First-principles data

[Vashishta (force field)] 10H-SiC (P3m1), -1% uniaxial strain along [0001]: V/N = 10.3 Å³/atom; vs expt.: unstrained SiC (P3m1): volume = 10.34 Å³/atom (diffraction)
[MACE-MPA-0 (machine-learned potential)] Mo2IrCo (P3m1): V/N = 14.0 Å³/atom
[PBEsol] HfTi3Si4 (Pm), +1.5% biaxial strain in the (001) plane: V/N = 15.4 Å³/atom
[PBEsol] Y3Sc2AlN6 (Cm), -0.8% biaxial strain in the (100) plane: V/N = 12.3 Å³/atom
[PET-MAD-S 1.6 (machine-learned potential)] Nb4W3Mo (Pm), -3% (001) biaxial strain: V/N = 16.4 Å³/atom
[PBE+D3(BJ)] AlTaSe4 (P2/m): formation enthalpy = -0.70 eV atom⁻¹
[HSE06+D3(BJ)-ATM] Sc4InGaN6 (Pm): calculated bandgap = 2.18 eV
[LAK] WMoSi4 (P2), +1.5% (100) biaxial strain: calculated bandgap = 0.17 eV